Computed values

Crystal & Space group & System & Theory & Remark & Result & expt. \\
\hline
Mo1 Se8 Ti2 V1 & P2/m & - & rev-vdW-DF2 & - & mean distance from the Ti site to its 6 nearest neighbours 2.542 Å & - \\
ordered Sn$_{0.5}$Ge$_{0.5}$ & R$\bar{3}$m & - & PBE+rVV10L & - & density of states within about 0.2 eV of the Fermi level 0.063 states/eV per atom & - \\
Ca1 Cd1 H4 O4 & - & 2D form & PBE & - & lattice constant a 3.606 Å; lattice constant b 6.197 Å; height between the outermost atoms 4.200 Å & - \\
Sb2Se3 & - & sheet, +2% biaxial strain in its plane & HSE06 & - & electron affinity 4.52 eV & - \\
LaPb2TaO6 & Pmm2 & - & PBE & - & formation energy -2.27 eV per atom & - \\
Mg1 O2 Sn1 & Imma & - & PET-OMat-S (machine-learned potential) & - & volume 17.5 Å³ per atom & - \\
ordered Si$_{0.5}$Ge$_{0.5}$O$_{2}$ & I4$_{1}$md & - & PBEsol & - & formation energy -2.28 eV per atom & - \\
GeSi7 & R3 & - & r2SCAN & - & density of states within about 0.2 eV of the Fermi level 0.052 states/eV per atom & - \\
Ag1 As2 La1 Zn1 & P3m1 & - & PBEsol & - & lattice constant a 4.289 Å; lattice constant c 6.904 Å; density 6.974 g/cm³; mean distance to the nearest neighbour 2.667 Å; shortest distance from As to its first shell of neighbours 2.573 Å; longest distance from As to its first shell of neighbours 2.670 Å & - \\
B2 MnPd & Pm$\bar{3}$m & - & r2SCAN & doubtful & density of states within about 0.4 eV of the Fermi level 0.481 states/eV per atom & - \\
Ca2 Ga1 O6 Sb1 & P4/mmm & - & optB88-vdW & - & formation energy -2.40 eV per atom & - \\
kochkarite (PbBi$_{4}$Te$_{7}$) & - & - & PBE+D3(BJ) & - & hole mass (harmonic mean over directions) 0.069 m_e & - \\
BiSbSeTe2 & C2/m & C2/m order with 56% unlike pairs & r²SCAN+rVV10 & doubtful: it includes the strain energy of another functional's geometry & formation energy -0.26 eV per atom & - \\
ordered AlP$_{0.5}$As$_{0.25}$Sb$_{0.25}$ & R3m & - & PBE & - & computed smallest direct gap 0.571 eV & - \\
CdSiN2 & R3m & - & PET-MAD-S 1.6 (machine-learned potential) & - & volume 12.1 Å³ per atom & - \\
Mg$_{2}$SiO$_{4}$ (magnesium orthosilicate) & I4/mmm & - & GW (G₀W₀@PBE) & - & computed smallest direct gap 6.522 eV & Mg2SiO4 (forsterite, Pnma): optical gap 7.5 eV (single crystal, onset of absorption, possibly excitonic, band gap may be higher, optical transmission) \\
CdI$_{2}$ (cadmium iodide) & R$\bar{3}$m & - & PET-OMat-S+D3(BJ) (machine-learned potential) & - & formation energy -0.87 eV per atom & CdI2 (phase not stated): formation enthalpy -48.6 kcal/mol, or -0.703 eV/atom (298 K) \\
hexagonal diamond Si & P63/mmc & +4.5% biaxial strain in the (0001) plane, other dimensions held & EDIP (force field) & - & lowest optical phonon at the zone centre (negative if imaginary) 172.5 cm⁻¹ & - \\
tetragonal Bi$_{2}$Pd & - & - & MS2 & - & density of states within about 0.2 eV of the Fermi level 0.436 states/eV per atom & - \\
Cd1 Cu3 O8 Si1 Sn1 & R3m & - & MACE-MPA-0 (machine-learned potential) & - & formation energy -1.30 eV per atom & - \\
Cu5 Pt1 Sn6 & C2/m & - & MACE-MPA-0 (machine-learned potential) & without LO-TO splitting & highest zone-center phonon frequency 203 cm⁻¹ & - \\
Mo3 Re1 S6 Se2 & Cm & sheared by +4.5% between the [100] and [010] axes & rVV10 & - & density of states within about 0.4 eV of the Fermi level 0.292 states/eV per atom; energy relative to the unstrained cell 1.989 meV/atom; shear stress 0.699 GPa & - \\
O8 Pb1 Si1 Ti2 & P3m1 & external pressure of 4 GPa & PET-OMAD-S (machine-learned potential) & - & volume 23.3 Å³ per atom & - \\
wurtzite GaN & P63mc & - & GFN1-xTB (tight binding) & - & elastic constant C44 42.47 GPa; Poisson's ratio (Hill average) 0.271; Vickers hardness (empirical estimate) 7.991 GPa; longitudinal speed of sound in a polycrystal 5.600 km/s; transverse speed of sound in a polycrystal 3.141 km/s; elastic Debye temperature 443.1 K & C44 103 GPa (wurtzite), Poisson's ratio 0.183 (298 K), Vickers hardness 15.1 GPa, longitudinal speed of sound 7.799 km/s (single crystal, average of measured single-crystal elastic constants), transverse speed of sound 4.444 km/s (single crystal, average of measured single-crystal elastic constants), Debye temperature 600 K (wurtzite) \\